Computed values

## MgSc2SiO6 in R-3
r2SCAN+rVV10 results
volume per atom: 10 Å³ per atom

## As3 Ga2 N1 Sb2 in P3m1
DFT (LDA) results
electronic density of states near the Fermi level (within about 0.2 eV): 0.208 states/eV per atom

## Ge3 Pb1 Se2 Te2 in Fmm2, using the Sn3PbSe2Te2 cell parameters
HISS results
remark: doubtful
me*: 0.44 m_0

## Fe1 Mn2 Pd6 in Fmmm
MACE-MPA-0 (machine-learned potential) results
remark: not the ground state
incompressibility: 152 GPa

## Hg3 Mg1 S1 Te3 in R3m
DFT (PBEsol) results
remark: without LO-TO splitting
maximum zone-center phonon frequency (no LO-TO splitting): 264 cm^-1

## Al4 Co5 Cu1 in P4/mmm, 2.5 GPa
r2SCAN+rVV10 results
magnetization M: 0.2 μ_B/atom

## Ag2 Ge1 Mg1 Te4 in C2
PET-OMAD-S (machine-learned potential) results
configurational energy (I-42m ordering taken as zero): -4.086 meV atom⁻¹

## Ba1 O6 Pd1 Se2 in C2/c
hybrid DFT (HSE06) results
calculated direct band gap: 3.757 eV
hole effective mass mh* harmonically averaged over directions: 1.792 m_0

## N6 Zn1 in C2
DD-r2SCANH results
calculated energy gap: 6.9 eV

## C5H6N2O4 in P-1, +1% (010) biaxial strain
rVV10 results
volume per atom: 9 Å³ per atom
experimental value: unstrained C5H6N2O4 (P-1): volume = 9.88 Å³/atom (293 K, diffraction)

## Ge3 Hf1 in Cmcm
optB88-vdW results
electronic density of states near the Fermi level (within about 0.2 eV): 0.287 states/eV per atom

## Mn3Ir in Pm-3m
r2SCAN+SOC results
electronic density of states near the Fermi level (within about 0.2 eV): 0.885 states/eV per atom
maximum spin magnetic moment on a single atom: 3.955 μ_B
maximum absolute local orbital moment: 0.029 μ_B
experimental value: ordered moment = 2.6 μB (L12 (AuCu3 type), for Mn)

## alpha-ThSi2-type LaSi2 in I41/amd
rVV10+SOC results
electronic density of states near the Fermi level (within about 0.4 eV): 0.529 states/eV per atom

## Nb3 O10 V1 in P1, (001) in-plane biaxial strain of +1.6%, no out-of-plane cell relaxation
DFT (PBEsol) results
E_strained − E_unstrained: 4.352 meV atom⁻¹
avg. in-plane stress (+ = tension): 3.976 GPa

## Mo1 Ta2 Ti1 in Pm-3m
DFT (PBEsol) results
formation energy: 0.0 eV atom⁻¹

## Mo4 Nb3 Ta3 W4 in Amm2, Amm2 site ordering, fraction of unlike pairs = 33%
DFT (r2SCAN) results
ρ_calc: 13.86 g/cm3
mean nearest-neighbour (NN) spacing: 2.727 Å
a: 3.203 Å
unit-cell parameter b: 4.589 Å
length of lattice vector c: 31.64 Å

## Fe2 Hg1 Pd12 Zn1 in I4/mmm, FM
DFT (PBEsol) results
magnetization M: 0.5 μ_B/atom

## Cu1 Ni2 S6 in C2/m
DFT (LDA) results
remark: doubtful: it includes the strain energy of another functional's geometry
formation energy: -0.4 eV atom⁻¹

## La1 N2 Zr1 in R-3m
WC results
electronic density of states near the Fermi level (within about 0.2 eV): 0.277 states/eV per atom
mean magnitude of the group velocity on the Fermi surface: 7.194 10⁵ m/s

## C10H8Br2Cl2N2Pd in P-1
PBEsol+DMFT results
largest paramagnetic-state d-shell local moment at long times: 0.020 μ_B
largest instantaneous d-shell magnetic moment: 0.823 μ_B

## BaSrZr2O6 in Amm2
DFT (LDA) results
remark: doubtful: it includes the strain energy of another functional's geometry
formation energy: -3.7 eV atom⁻¹

## Ir1 Si1 Zr1 in Pnma
hybrid DFT (HSE06) results
electronic density of states near the Fermi level (within about 0.4 eV): 0.424 states/eV per atom

## In4 N1 P1 Sb2 in P3m1
PET-MAD-S 1.6 (machine-learned potential) results
elastic tensor component C44: 19.90 GPa
Poisson's ratio (Voigt–Reuss–Hill average): 0.341
polycrystalline P-wave velocity: 3.828 km s⁻¹
polycrystalline transverse sound velocity: 1.883 km s⁻¹
Debye temperature (elastic): 209.5 K

## fergusonite YTaO4 in C2/c
DFT (r2SCAN) results
volume per atom: 12 Å³ per atom
experimental value: YTaO4 (P2/c): volume = 12.22 Å³/atom (diffraction)